Within TASK, CaTaNO₂ in P4mm (remark: doubtful) is found to have a direction-averaged hole mass m_h (harmonic mean) of 0.723 m0.
Within TM, Ba₄Ga in I4/m is found to have a DOS within ~0.2 eV of E_F of 0.906 states/eV per atom.
ScTe in P6₃/mmc (-1% equibiaxial strain in (0001)) was studied in LDA (VWN), where its DOS within ~0.2 eV of E_F equals 0.620 states/eV per atom.
Zn₃Cd₃Se₅Te in C2/m was studied in r2SCAN, where its volume per atom equals 22.5 A^3/atom.
RuZrNbN₂ in R3m was studied in PET-OMat-S (machine-learned potential), where its B_0 equals 238 GPa.
Within SCAN0, CsRbK2Ca4As4 in I4mm is found to have a theoretical band gap of 2.80 eV.
Within PBEsol, Pb₂CSn in Ama2 (+1% equibiaxial strain in (001)) is found to have a volume per atom of 25.5 A^3/atom.
C4Cl4S3 in P-1 was studied in HSE06+D3, where its volume per atom equals 22.6 A^3/atom. Experimentally, C4Cl4S3 (P-1) has a volume of 21.18 Å³/atom (180 K, diffraction).